Crystal  Space group  System  Functional  Result  experiment
KCu3S2  C2/m  -  HSEsol  energy of formation -0.6 eV per atom  -
RbTi2(PO4)3  R-3c  -  DFT (LDA)  volume 13 Å³ per atom  volume 12.97 Å³/atom (295 K, diffraction)
rock-salt manganese(II) oxide  -  -  PBE0  spin moment of Mn 4.25 μB  ordered moment 4.58 μB (for Mn)
Heusler Ni2NbGa  Fm-3m  -  DFT (PBEsol)  energy of formation -0.4 eV per atom  -
barium hexaferrite  P6_3/mmc  -  DFT (r2SCAN)  cohesive energy 5.28 eV per atom  -
Ta  Im-3m  -  r2SCAN+D3  longitudinal speed of sound 4.22 km/s; transverse speed of sound 2.03 km/s; Debye temperature 259 K  longitudinal speed of sound 4100 m/s, or 4.1 km/s (bcc), transverse speed of sound 2036 m/s (293 K), Debye temperature 240 K (low-temperature value)
KGaSnSe4  I222  on the r2SCAN+rVV10 structure  r2SCANh  calculated least direct gap 2.61 eV  KGaSnSe4 (γ, cubic, Pa-3): band gap 2.1 eV
zabuyelite (Li2CO3)  C2/c  -  optB86b-vdW  energy of formation -2.0 eV per atom  formation enthalpy -1215.9 kJ/mol, or -2.1003 eV/atom (298 K)
zircon-type thulium phosphate  -  -  BEEF-vdW  bulk modulus 140 GPa  bulk modulus 144 GPa (zircon, 300 K, high-pressure XRD)
Tl2O  R-3m  -  DFT (r2SCAN)  lattice constant a 3.542 Å; lattice constant c 39.429 Å  a = 3.516, c = 37.67 Å (trigonal)
orthorhombic perovskite scandium aluminate  -  -  BLYP  elastic constant C33 373 GPa; elastic constant C44 106 GPa; elastic constant C66 140 GPa  -
defect chalcopyrite mercury indium selenide  -  on the r2SCAN+rVV10 structure  evGW0  calculated least direct gap 1.73 eV  band gap 1.58 eV (experimental column of Table 2)